DFT results

| Crystal | Space group | System | Functional | Result | measured |
|---|---|---|---|---|---|
| Sr-Au-Zn-Ga compound SrAuZn2Ga | No. 107 | - | r2SCAN meta-GGA | lattice parameter a 4.406 Å; c 10.67 Å | - |
| ScZn2SbO6 | No. 146 | - | r2SCAN meta-GGA | lattice parameter a 5.231 Å; c 14.04 Å | - |
| Nb-Al compound NbAl | No. 129 | - | r2SCAN meta-GGA | lattice parameter a 3.436 Å; c 5.859 Å; density ρ 5.756 g/cm3; average nearest-neighbor distance 2.778 Å; mean Nb–neighbor distance (14 nearest neighbors) 3.014 Å | - |
| rock-salt GaTe | Fm-3m | Si substituting for Ga, 1 in 27 | r2SCAN meta-GGA | lattice parameter a 5.865 Å; ⟨d⟩ from the doped site to its 6 NNs 2.881 Å; relative change in volume per atom -0.144 % | - |
| Pt-Ni compound Pt3Ni4 | No. 160 | - | GGA-PBEsol | lattice parameter a 2.655 Å; c 43.83 Å | - |
| scheelite-type ZrSiO4 | - | - | HSE06 hybrid DFT | lattice parameter a 4.728 Å; c 10.49 Å | a = 4.776, c = 10.62 Å (diffraction) |
| Li2PdTeO6 | No. 146 | Br dopant on a Te site, substituted fraction x = 1/4 | r2SCAN meta-GGA | lattice parameter a 5.119 Å; c 14.20 Å; ⟨d⟩ from the doped site to its 6 NNs 1.933 Å; relative change in volume per atom -0.706 % | - |
| Fe5Co3B8 | Pm | - | GGA-PBEsol | lattice parameter a 6.514 Å; b-axis length 2.988 Å; c 6.542 Å | - |
| Ga5Al3N8 (gallium aluminum nitride) | No. 160 | - | HSE06 hybrid DFT | lattice parameter a 3.146 Å; c 61.66 Å | - |
| MnPt4Pd3 | I4/mmm | - | GGA-PBEsol | lattice parameter a 3.863 Å; c 15.62 Å; density ρ 16.45 g/cm3; average nearest-neighbor distance 2.718 Å; mean Mn–neighbor distance (12 nearest neighbors) 2.720 Å | - |
| Ni9Zn2Sb (nickel zinc antimonide) | No. 123 | P dopant on a Sb site, substituted fraction x = 1/4 | r2SCAN meta-GGA | lattice parameter a 3.577 Å; c 10.65 Å; ⟨d⟩ from the doped site to its 12 NNs 2.482 Å; relative change in volume per atom -1.553 % | - |
| Ge2SbTe4 | No. 2 | Se dopant on a Te site (5-fold site), substituted fraction x = 1/20 | GGA-PBEsol | lattice parameter a 4.030 Å; b-axis length 7.052 Å; c 8.195 Å; ⟨d⟩ from the doped site to its 5 NNs 2.903 Å; relative change in volume per atom -0.970 % | - |
| Ba-Sr-Pd compound Ba2Sr2Pd | No. 123 | - | r2SCAN meta-GGA | lattice parameter a 6.344 Å; c 6.216 Å | - |
| SnSi2Ge3 | No. 25 | Al dopant on a Sn site (site 2 of 2), substituted fraction x = 1/8 | r2SCAN meta-GGA | lattice parameter a 4.037 Å; b-axis length 4.034 Å; c 17.31 Å; ⟨d⟩ from the doped site to its 4 NNs 2.458 Å; relative change in volume per atom -0.807 % | - |
| delafossite CuGaO2 | - | Na dopant on a Ga site, dopant: Na, 14.3% | r2SCAN meta-GGA | lattice parameter a 3.005 Å; c 17.05 Å; ⟨d⟩ from the doped site to its 6 NNs 2.217 Å; relative change in volume per atom 2.061 % | - |
| VNbO4 | Pmma | - | r2SCAN meta-GGA | lattice parameter a 6.202 Å; b-axis length 3.971 Å; c 8.594 Å | - |